Simulation summary

Task: estimate the PET-MAD-S 1.6 (machine-learned potential) result for monoclinic Sn4Cu3Au (space group C2/m, No. 12).
Answer: ΔHf -0.02 eV atom⁻¹

Task: estimate the SevenNet-l3i5 (machine-learned potential) result for cubic GaIrFe2 (space group Fm-3m, No. 225).
Answer: ΔHf -0.10 eV atom⁻¹

Q: What does MACE-MPA-0 (machine-learned potential) give for A15 GaNb3?
A: The ΔHf is -0.21 eV atom⁻¹.

Q: What does PBE give for ZrNbMo2Si4 (space group Pmmm) (remark: doubtful: it includes the strain energy of another functional's geometry)?
A: The ΔHf is -0.22 eV atom⁻¹.

Q: What does PET-OMat-S (machine-learned potential) give for trigonal Al3Ga3As5Sb (space group P3m1, No. 156)?
A: The ΔHf is -0.34 eV atom⁻¹.

Q: What does WC give for cubic CoRe2Si (space group F-43m, No. 216) (remark: doubtful: it includes the strain energy of another functional's geometry)?
A: The ΔHf is 0.04 eV atom⁻¹.

Task: estimate the PBE result for tetragonal Y4Sb2O (space group I4/mmm, No. 139).
Answer: ΔHf -1.47 eV atom⁻¹

Q: What does r2SCAN give for Rb4PCl (space group P-6m2) (remark: doubtful: it includes the strain energy of another functional's geometry)?
A: The ΔHf is -0.86 eV atom⁻¹.

Q: What does PBE give for Hf13Cr6Fe7 (space group R-3m)?
A: The ΔHf is -0.09 eV atom⁻¹.

Q: What does SevenNet-0+D3(BJ) (machine-learned potential) give for rhombohedral SnSi6C7 (space group R3m, No. 160)?
A: The ΔHf is -0.09 eV atom⁻¹.

Q: What does PBE+U give for hexagonal FeK3Cs3O4 (space group P63mc, No. 186)?
A: The ΔHf is -1.29 eV atom⁻¹.

Task: estimate the PET-MAD-S 1.6 (machine-learned potential) result for InGa2Al2As5 (space group R3m).
Answer: ΔHf -0.48 eV atom⁻¹

Q: What does PBEsol give for orthorhombic ZrHfMgSrO6 (space group Pmm2, No. 25)?
A: The ΔHf is -3.18 eV atom⁻¹.

Q: What does PBE give for monoclinic Zr2MoHfS8 (space group C2/m, No. 12)?
A: The ΔHf is -1.25 eV atom⁻¹.

Q: What does PBE give for orthorhombic Zn2CdMgO4 (space group Amm2, No. 38) (remark: doubtful: it includes the strain energy of another functional's geometry)?
A: The ΔHf is -1.59 eV atom⁻¹.

Q: What does revPBE+D3(BJ) give for rhombohedral MgGeN2 (space group R3m, No. 160)?
A: The ΔHf is -0.53 eV atom⁻¹.

Task: estimate the PET-MAD-S 1.6 (machine-learned potential) result for trigonal Ga3Te2S (space group P-3m1, No. 164) (P3m1 ordered phase, 17% dissimilar pairs).
Answer: ΔHf -0.27 eV atom⁻¹

Task: estimate the MACE-MPA-0+D3(BJ) (machine-learned potential) result for Hf3Zr2S10 (space group P-3m1).
Answer: ΔHf -1.67 eV atom⁻¹

Q: What does PET-OMat-S (machine-learned potential) give for hexagonal Ba3Ge (space group P63/mcm, No. 193) (remark: doubtful: it includes the strain energy of another functional's geometry)?
A: The ΔHf is -0.24 eV atom⁻¹.

In experiments on NbKO3 (orthorhombic perovskite, Amm2), the formation enthalpy is -1336 kJ/mol (powder, 298 K, oxide melt solution calorimetry with thermochemical cycle).
Q: What does PBEsol give for rhombohedral perovskite NbKO3?
A: The ΔHf is -2.61 eV atom⁻¹.

Task: estimate the LDA result for monoclinic Al3B5N8 (space group Cm, No. 8).
Answer: ΔHf -1.17 eV atom⁻¹

Q: What does PBE give for hexagonal InNaPCl (space group P-6m2, No. 187)?
A: The ΔHf is -0.34 eV atom⁻¹.

Task: estimate the PBE+U result for rhombohedral Ga2Fe15Gd2C3 (space group R-3m, No. 166).
Answer: ΔHf -0.12 eV atom⁻¹

Task: estimate the r2SCAN result for Ru2PtNi (space group P2/m) (remark: doubtful: it includes the strain energy of another functional's geometry).
Answer: ΔHf 0.13 eV atom⁻¹

Q: What does WC give for trigonal ordered Si1.5Ge0.5C (space group P3m1, No. 156) (remark: doubtful: it includes the strain energy of another functional's geometry)?
A: The ΔHf is 0.18 eV atom⁻¹.

Q: What does SevenNet-l3i5 (machine-learned potential) give for tetragonal MoZrTe8 (space group P422, No. 89)?
A: The ΔHf is -0.34 eV atom⁻¹.

Task: estimate the LDA result for orthorhombic Zn2MgSe3 (space group Imm2, No. 44).
Answer: ΔHf -0.84 eV atom⁻¹

Q: What does PBE give for SnGe7 (space group P3m1)?
A: The ΔHf is 0.04 eV atom⁻¹.

Task: estimate the PET-OMAD-S (machine-learned potential) result for tetragonal Sn2Bi3Cu3 (space group P4mm, No. 99).
Answer: ΔHf 0.18 eV atom⁻¹

Experiment gives WN (δ, WC-type, P-6m2) a formation enthalpy of -0.127 eV/atom (298 K).
Q: What does PBEsol give for WN (space group P63mc)?
A: The ΔHf is -0.40 eV atom⁻¹.

Task: estimate the MACE-MPA-0 (machine-learned potential) result for tetragonal Zr2MgCaP4 (space group P4/mmm, No. 123).
Answer: ΔHf -0.99 eV atom⁻¹

Q: What does PBE give for Ge3Si3N8 (space group R-3m) (remark: doubtful)?
A: The ΔHf is -0.36 eV atom⁻¹.